Computed values

Crystal  Space group  Case  Theory  Remark  Result  experimental value
SnCr2Se5  No. 12  -  r2SCAN+rVV10  -  volume 22 Å³/atom  -
Bi4Sb2Se9  No. 164  non-spin-polarized  r2SCAN+rVV10  -  volume 28 Å³/atom  -
Mo2Te3  No. 2  -  r2SCAN+rVV10  -  volume 25 Å³/atom  -
CuS2  No. 12  -  r2SCAN meta-GGA  -  theoretical band-gap energy 0.0 eV  CuS2 (pyrite, Pa-3): band gap = 0 eV (a metal, no gap)
CrP  No. 62  double counting: fixed, bands: pbesol, kelvin: 600  PBEsol+DMFT at 600 K with a fixed double counting  -  relative DMFT spectral weight of the magnetic ions at the poorer gap edge (taken as 0 for no gap or a gap set by a wide band) 0.00 %  -
Fe2Al5Ge3  Cmc21  -  r2SCAN meta-GGA  -  volume 15 Å³/atom  -
RuSnBaO5  No. 166  -  r2SCAN meta-GGA  the magnetic order is undecided  highest magnetic moment on any atom 1.39 μ_B; magnetisation μ_0M 0.00 T; modulus of the electron spin polarization P(E_F) 0.00 %; energetic preference for ferromagnetism over the lowest-lying alternative ordering -8 meV per magnetic atom  -
TiNi2SiO6  No. 2  -  r2SCAN+U  -  ΔE_f -2.4 eV atom⁻¹  -
TaGd2O5  No. 62  -  r2SCAN meta-GGA  -  ρ_calc 8.45 g/cc; energy above the convex hull of competing phases 122 meV per atom; cohesive energy of the solid 7.18 eV atom⁻¹  -
Pd4Co2P  No. 123  double counting: fixed, bands: pbesol, kelvin: 600  PBEsol+DMFT at 600 K with a fixed double counting  -  relative DMFT spectral weight of the magnetic ions at the poorer gap edge (taken as 0 for no gap or a gap set by a wide band) 0.00 %  -
Cu3GeO5  No. 10  -  r2SCAN meta-GGA  -  volume 10 Å³/atom  -
Ni4CoGeO8  F-43m  start: r²SCAN+U  spin-polarised G0W0@r2SCAN+U  -  G0W0 quasiparticle energy of the lowest unoccupied d level measured from E_C (r2SCAN+U start) 0.00 eV  -
Y7O7Te2Cl2F  No. 160  -  HSE06 hybrid DFT  -  theoretical band-gap energy 1.5 eV  -
MnCa2AsO6  No. 9  -  r2SCAN meta-GGA  -  highest magnetic moment on any atom 3.20 μ_B; magnetisation μ_0M 0.00 T; energetic preference for ferromagnetism over the lowest-lying alternative ordering -18 meV per magnetic atom  -
CuCd3(O2)4  P-1  -  r2SCAN+U  -  volume 12 Å³/atom  -
TiMn2O6  No. 136  -  r2SCAN+U  -  energy gain of the most stable altermagnetic configuration over the lowest non-altermagnetic one -3.2 meV per magnetic atom  -
VCu2O5  No. 2  -  r2SCAN meta-GGA  -  ρ_calc 4.89 g/cc; energy above the convex hull of competing phases 65 meV per atom; cohesive energy of the solid 4.76 eV atom⁻¹  -
Ge3Se4  No. 227  -  r2SCAN+rVV10  -  total magnetic moment per atom 0.0 μB per atom  -
NbAg2O3  No. 12  -  r2SCAN meta-GGA  -  ΔE_f -1.7 eV atom⁻¹  -
Hf3N4  No. 63  -  r2SCAN meta-GGA  -  total magnetic moment per atom 0.0 μB per atom  -
ZnCrNb2B4  No. 47  -  r2SCAN meta-GGA  -  theoretical band-gap energy 0.0 eV  -
Ta17CrN9  No. 8  -  PBEsol+DMFT at 600 K  -  relative DMFT spectral weight of the magnetic ions at the poorer gap edge (taken as 0 for no gap or a gap set by a wide band) 0.00 %  -
Al9MnSi2(01-12) surface  No. 164  -  r2SCAN meta-GGA  -  work function 4.2 eV  -
NbSiSe3  No. 148  -  r2SCAN meta-GGA  -  dominant hopping parameter t for the frontier d bands 0.547 eV; energy spread of the frontier d-orbital levels 0.36 eV; energy width W of the d bands nearest the Fermi level 2.32 eV; number of dimensions spanned by the strong hopping paths 2  -
Be3SiB2  No. 137  -  r2SCAN meta-GGA  -  ΔE_f 0.0 eV atom⁻¹  -
YPO4  No. 62  -  r2SCAN meta-GGA  -  ΔE_f -3.2 eV atom⁻¹  -
MoInO3  No. 14  -  r2SCAN meta-GGA  -  theoretical band-gap energy 0.0 eV  -
Ti13Sc10N27  No. 8  -  r2SCAN meta-GGA  -  modulus of elasticity in shear 146 GPa; elastic modulus 350 GPa  -
Fe2InIrO6  P-3m1  -  r2SCAN meta-GGA  -  incompressibility 202 GPa  -
Ba3Fe6O20As4  No. 2  -  r2SCAN+U  -  energy gain ΔE of the lowest spin order identified, collinear or noncollinear, vs. the candidate's own order 38.7 meV per magnetic atom; energy lowering due to spin noncollinearity with the structure frozen 0.0 meV per magnetic atom; energy lowering from the most stable collinear to a non-collinear spin structure 0.0 meV per magnetic atom; energy gain of noncoplanar order over the lowest coplanar or collinear state 0.0 meV per magnetic atom; E_FM − E_min (minimum over collinear and non-collinear orders) 138 meV per magnetic atom; magnetisation μ₀M with spins free to rotate 0.00 T  -
WN2  No. 122  -  the learned potential PET-MAD, at its own relaxed structure and not DFT's  -  V_0 (MLIP-relaxed structure) 22.78 Å³/atom; MLIP formation energy (MLIP-relaxed structures) -0.231 eV atom⁻¹; machine-learned force field energy above the hull of competing phases at MLFF-optimised geometries 179 meV per atom  WN2 (R-3m): volume = 13.18 Å³/atom (diffraction)
Nb12CrGa5C6  Amm2  -  r2SCAN+DMFT at 600 K with a fixed double counting  -  relative DMFT spectral weight of the magnetic ions at the poorer gap edge (taken as 0 for no gap or a gap set by a wide band) 0.00 %  -